DFT results

Compound, Space group, Case, Theory, Result, experiment
MnFePdNi5, "Amm2, No. 38", -, GGA-PBE, lattice parameter a 3.612 Å; lattice constant b 7.242 Å; unit cell dimension c 7.278 Å; density ρ 8.909 g/cm3; average nearest-neighbour interatomic distance 2.500 Å; mean Ni–neighbor distance (12 nearest neighbors) 2.557 Å, -
BaPtSi3, "I4mm, No. 107", -, r²SCAN, lattice parameter a 4.421 Å; unit cell dimension c 10.09 Å, "a = 4.401, c = 10.013 Å (BaNiSn3 type)"
Ni3Sn4, "C2/m, No. 12", -, LDA, lattice parameter a 12.02 Å; lattice constant b 3.993 Å; unit cell dimension c 5.141 Å; density ρ 9.079 g/cm3; average nearest-neighbour interatomic distance 2.548 Å; conventional unit-cell parameter β 105.2 degrees, "a = 12.214, b = 4.06, c = 5.219 Å (diffraction, on the paper's own axes), density 8.65 g/cm³ (298 K)"
WC-type TaN, -, -, GGA-PBE, lattice parameter a 2.950 Å; unit cell dimension c 2.898 Å, "a = 2.934, c = 2.883 Å (powder XRD refinement)"
ZrNi2, "Fd-3m, No. 227", "Hf at the Zr position (Hf_Zr), substitution level 1/8", GGA-PBE, lattice parameter a 6.963 Å; average of the 16 shortest interatomic distances from the doping site 2.912 Å; relative change in volume per atom -0.285 %, -
PtNi2, "P-3m1, No. 164", -, GGA-PBEsol, lattice parameter a 2.629 Å; unit cell dimension c 6.154 Å; density ρ 14.08 g/cm3; average nearest-neighbour interatomic distance 2.485 Å; minimum distance between any two atoms 2.418 Å, -
Bi2FeAlO6, "R3, No. 146", "Pb at the Bi position (Pb_Bi) (site 1 of 2), substitution level 1/8", GGA-PBEsol, lattice parameter a 5.461 Å; unit cell dimension c 13.51 Å; average of the 6 shortest interatomic distances from the doping site 2.544 Å; relative change in volume per atom -0.804 %, -
ScNbCo2Sb2, "R3m, No. 160", "Hf at the Sc position (Hf_Sc), substitution level 1/4", LDA, lattice parameter a 4.171 Å; unit cell dimension c 20.41 Å; average of the 10 shortest interatomic distances from the doping site 2.795 Å; relative change in volume per atom 0.107 %, -
MnPdNiAl, "P4mm, No. 99", -, GGA-PBE, lattice parameter a 2.965 Å; unit cell dimension c 6.168 Å; density ρ 7.564 g/cm3; average nearest-neighbour interatomic distance 2.551 Å; minimum distance between any two atoms 2.515 Å, -
SiGe, "Cmc2_1, No. 36", at a (10-10) biaxial strain of +2.4%, GGA-PBEsol, lattice parameter a 4.007 Å; lattice constant b 6.708 Å; unit cell dimension c 6.618 Å, -
Ca2CdGe, "Fmmm, No. 69", "Hf at the Ca position (Hf_Ca) (14-fold site), dopant: Hf, 25%", GGA-PBE, lattice parameter a 8.071 Å; lattice constant b 9.736 Å; unit cell dimension c 9.937 Å; average of the 14 shortest interatomic distances from the doping site 3.441 Å; relative change in volume per atom -5.479 %, -
In, "I-43m, No. 217", "substitutional Pb impurity (Pb_In) (site 1 of 4), substitution level 1/29", GGA-PBE, lattice parameter a 11.75 Å; average of the 16 shortest interatomic distances from the doping site 3.664 Å; relative change in volume per atom 0.274 %, -
LaI3, R-3, -, r2SCAN+D3(BJ), lattice parameter a 7.950 Å; unit cell dimension c 21.11 Å; density ρ 4.480 g/cm3; average nearest-neighbour interatomic distance 3.172 Å; mean interlayer spacing ⟨d⟩ 7.038 Å, "LaI3 (orthorhombic, Cmcm): density 5.6 g/cm³ (298 K)"
Ti3Zn3N, "Fd-3m, No. 227", -, GGA-PBEsol, lattice parameter a 11.32 Å, -
MnCoNi2, "F-43m, No. 216", -, GGA-PBEsol, lattice parameter a 5.596 Å; density ρ 8.766 g/cm3; average nearest-neighbour interatomic distance 2.423 Å; minimum distance between any two atoms 2.423 Å, -
CdHgTe2, "Cm, No. 8", "Ag at the Cd position (Ag_Cd) (site 3 of 3), substitution level 1/9", GGA-PBEsol, lattice parameter a 15.21 Å; lattice constant b 4.590 Å; unit cell dimension c 12.92 Å; average of the 4 shortest interatomic distances from the doping site 2.729 Å; relative change in volume per atom -1.125 %, -
Al2SeS, "P-6m2, No. 187", "Sb at the Se position (Sb_Se), substitution level 1/8", PBE+D3(BJ), lattice parameter a 3.629 Å; unit cell dimension c 16.31 Å; average of the 3 shortest interatomic distances from the doping site 2.677 Å; relative change in volume per atom 1.283 %, -
BaZrS3, "P3m1, No. 156", -, GGA-PBEsol, lattice parameter a 4.470 Å; unit cell dimension c 7.153 Å; density ρ 4.356 g/cm3; average nearest-neighbour interatomic distance 2.659 Å; minimum distance between any two atoms 2.391 Å, -
InGaSe3, "R32, No. 155", -, r²SCAN, lattice parameter a 6.733 Å; unit cell dimension c 18.10 Å, -
C15 CaPt2, -, "Zn at the Pt position (Zn_Pt), substitution level 1/16", r²SCAN, lattice parameter a 7.654 Å; average of the 6 shortest interatomic distances from the doping site 2.632 Å; relative change in volume per atom -0.193 %, -
Ni, "Fm-3m, No. 225", "substitutional Cu impurity (Cu_Ni), substitution level 1/27", GGA-PBE, lattice parameter a 3.522 Å; average of the 12 shortest interatomic distances from the doping site 2.500 Å; relative change in volume per atom 0.323 %, -
HfGeO4, "Cmmm, No. 65", "In at the Ge position (In_Ge), substitution level 1/4", GGA-PBE, lattice parameter a 6.690 Å; lattice constant b 6.745 Å; unit cell dimension c 3.136 Å; average of the 6 shortest interatomic distances from the doping site 2.177 Å; relative change in volume per atom 4.185 %, -
W2Mo2S3Se5, "P3m1, No. 156", "Fe at the Mo position (Fe_Mo) (site 1 of 2), substitution level 1/6", PBE+D3(BJ), lattice parameter a 3.227 Å; unit cell dimension c 24.93 Å; average of the 6 shortest interatomic distances from the doping site 2.376 Å; relative change in volume per atom -0.505 %, -
YCo3B2, "P6/mmm, No. 191", -, GGA-PBE, lattice parameter a 5.007 Å; unit cell dimension c 3.004 Å, a = 5.033 Å (298 K)
α-PbO2-type GeO2, -, -, r²SCAN, lattice parameter a 4.318 Å; lattice constant b 5.332 Å; unit cell dimension c 4.780 Å, -
anatase-type SnO2, -, "F at the O position (F_O), substitution level 1/20", r²SCAN, lattice parameter a 4.015 Å; unit cell dimension c 10.38 Å; average of the 3 shortest interatomic distances from the doping site 2.257 Å; relative change in volume per atom 2.473 %, -
GaAl4As5, "R3m, No. 160", -, GGA-PBE, lattice parameter a 4.057 Å; unit cell dimension c 49.65 Å; density ρ 3.888 g/cm3; average nearest-neighbour interatomic distance 2.482 Å; minimum distance between any two atoms 2.480 Å, -
Pd2Ga9Pb, "P4/m, No. 83", distant pair, GGA-PBEsol, lattice parameter a 6.490 Å; unit cell dimension c 10.43 Å; shortest Pb–Pb distance 5.214 Å, -
W3TaS7Se, "P3m1, No. 156", "P at the S position (P_S) (site 5 of 7), dopant: P, 14.3%", PBE+D3(BJ), lattice parameter a 3.187 Å; unit cell dimension c 24.40 Å; average of the 3 shortest interatomic distances from the doping site 2.521 Å; relative change in volume per atom -0.603 %, -
SnGeSb2Te5, Cm, -, GGA-PBEsol, lattice parameter a 13.50 Å; lattice constant b 6.099 Å; unit cell dimension c 9.497 Å; density ρ 6.372 g/cm3; average nearest-neighbour interatomic distance 2.917 Å; conventional unit-cell parameter β 134.3 degrees, "SnGeSb2Te5 (trigonal, P-3m1): density 6.46 g/cm³ (X-ray density)"
AgAl, "P-3m1, No. 164", -, GGA-PBE, lattice parameter a 2.955 Å; unit cell dimension c 9.039 Å; density ρ 6.550 g/cm3; average nearest-neighbour interatomic distance 2.774 Å; minimum distance between any two atoms 2.774 Å, -
RbVCl3, P63/mmc, "S substituting for Cl, 5.56% S", GGA-PBE, lattice parameter a 7.171 Å; unit cell dimension c 6.113 Å; average of the 2 shortest interatomic distances from the doping site 2.364 Å; relative change in volume per atom -0.981 %, -